Calculations on CuCoSr2P2 in P-6m2 with PET-OMat-S (machine-learned potential) yield a V/N of 21 Å3/atom.

With PET-MAD-S 1.6 (machine-learned potential), we obtain for TaRbI6 in R-3m (remark: doubtful: it relaxed to a cell whose proportions differ from the given one's by over 8%) a min. optical phonon freq. at Γ (imag. as negative) of -26.81 cm-1.

With SevenNet-l3i5 (machine-learned potential), we obtain for SnSc2ZnO6 in R3 a V/N of 12 Å3/atom.

With r2SCAN meta-GGA, we obtain for AlGaSTeSe in P1 ((100) biaxial strain, ε = -1.5%) an orientationally averaged effective hole mass (harmonic average) of 0.606 m_e, a median photon energy of the optical transitions of 5.528 eV, an elastic strain energy of 3.288 meV/atom and a mean in-plane stress σ_∥ (positive = tensile) of -1.271 GPa.

With MACE-MPA-0 (machine-learned potential), we obtain for Pt2Fe3Rh2Ir in Fmmm a V/N of 14 Å3/atom.

With sX-LDA, we obtain for LaRbSe2 in R-3m a V/N of 32 Å3/atom. In experiments on it, the volume is 33.60 Å³/atom (153 K, diffraction).

With HSE06 hybrid DFT, we obtain for ZnFeIr2 in Fm-3m (remark: doubtful: it includes the strain energy of another functional's geometry) an E_form of -0.4 eV atom⁻¹.

Calculations on CS2 in P42/mnm with DFT-LDA yield a V/N of 23 Å3/atom.

Calculations on Mg2Pb5Se2Te5 in R3m ((0001) biaxial strain, ε = +1.5%) with BLYP yield a theoretical direct gap E_g,dir of 0.731 eV.

Calculations on ferroelectric LiTaO3 in R3c (+1% uniaxial strain along [1-100]) with HSE06 hybrid DFT yield an average lateral strain of -0.181 %.

With r2SCAN meta-GGA, we obtain for AlRh6Zr in P4/mmm ((001) biaxial strain, ε = -1%) a V/N of 14 Å3/atom.

Calculations on VHfTi2N4 in R3m ((0001) plane strained biaxially by +3%, remaining dimensions unchanged) with r2SCAN meta-GGA yield an average distance from each atom to its closest neighbor of 2.174 Å, a shortest center-to-vertex distance in the V coordination polyhedron of 2.141 Å and a longest V–neighbour distance in the first coordination sphere of 2.188 Å.

With PET-MAD-S 1.6 (machine-learned potential), we obtain for V2TiGe2 in P4/mbm a polycrystalline shear modulus in the Voigt-Reuss-Hill approximation of 83.78 GPa, an E_VRH of 210.4 GPa, an elastic stiffness constant C11 of 251.5 GPa, an elastic stiffness constant C12 of 111.2 GPa, an elastic stiffness constant C13 of 84.39 GPa and an elastic stiffness constant C33 of 231.8 GPa.

Calculations on AlIrO4 in P-42_1m with DFT (PBEsol) yield a DOS within ~0.4 eV of E_F of 0.354 states/eV per atom and a total-energy difference E − E(ordered I41md) of 8.224 meV/atom.

With r2SCAN meta-GGA, we obtain for Al3Au2PtZr2Hf in Amm2 ((001) biaxial strain, ε = -3%) a longest Zr–neighbour distance in the first coordination sphere of 3.642 Å and a strain perpendicular to the (001) plane of 3.045 %.

Calculations on FeCo8 in I4/mmm (-2% uniaxial strain along [110]) with r2SCAN meta-GGA yield a theoretical band gap of 0.0 eV.

With r2SCAN+D3(BJ), we obtain for C2N2S in Pbca ((100) biaxial strain, ε = +3%) an elastic strain energy of 1.908 meV/atom, a mean in-plane stress σ_∥ (positive = tensile) of 0.573 GPa and an orientationally averaged effective hole mass (harmonic average) of 5.016 m_e.

With BLYP, we obtain for Mn2TiP2 in I4/mmm a theoretical band gap of 0.0 eV.

Calculations on AgSbS2 in Pnma (at 3 GPa) with r2SCAN meta-GGA yield a median photon energy of the optical transitions of 3.828 eV.

With r2SCAN meta-GGA, we obtain for CaLa2Ni4Ga2 in C2/m (+2.25% shear strain between [001] and [010]) a DOS within ~0.2 eV of E_F of 0.596 states/eV per atom, an elastic strain energy of 1.213 meV/atom and a shear stress τ of 0.886 GPa.

Calculations on MgY2Ag in I-4m2 with r2SCAN meta-GGA yield a DOS within ~0.4 eV of E_F of 0.911 states/eV per atom and a total-energy difference E − E(ordered P4mm) of 13.30 meV/atom.

With HSE06 hybrid DFT, we obtain for Pd3MnFe4 in P4/mmm a DOS within ~0.2 eV of E_F of 0.406 states/eV per atom, a spin polarization near the Fermi level of -52.50 % and a max. atomic spin moment m_s of 3.792 μB.

Calculations on CuIrRuNb in Pmmm with r2SCAN meta-GGA yield a DOS within ~0.2 eV of E_F of 0.895 states/eV per atom and a mean Fermi velocity ⟨v_F⟩ of 2.911 10⁵ m/s.

With DFT (PBEsol), we obtain for Sn3NiMn2 in Cmmm an isotropic aggregate V_P of 4.743 km s⁻¹, a transverse wave speed c_T in a polycrystalline solid of 2.529 km s⁻¹ and a θ_D from elastic constants of 323.6 K.